Computed values

Within r2SCAN, cubic gallium orthoniobate (F-43m) is found to have a V/N of 25.1 A^3/atom. As measured, GaNbO4 (C2) has a volume of 12.59 Å³/atom (diffraction).
cubic Fe4NbSc (F-43m) was studied in PET-OMat-S (machine-learned potential), where its V/N equals 13.7 A^3/atom.
Within HSE06, tetragonal CdBe4Te5 (I-4m2) (+0.8% uniaxial strain along [001]) is found to have a V/N of 24.7 A^3/atom.
orthorhombic ordered Mg0.5Zn0.5SnO3 (Imm2) was studied in HSE06, where its V/N equals 16.7 A^3/atom.
orthorhombic InLaSe2 (Amm2) was studied in mBEEF, where its V/N equals 26.7 A^3/atom.
Within PBEsol, tetragonal Au2ZrSr (P4/mmm) is found to have a V/N of 22.8 A^3/atom.
ScTiIrGa (P4mm) was studied in vdW-DF, where its V/N equals 17.5 A^3/atom.
Within SOGGA, tetragonal RbAg2PS4 (I-42m) is found to have a V/N of 22.0 A^3/atom.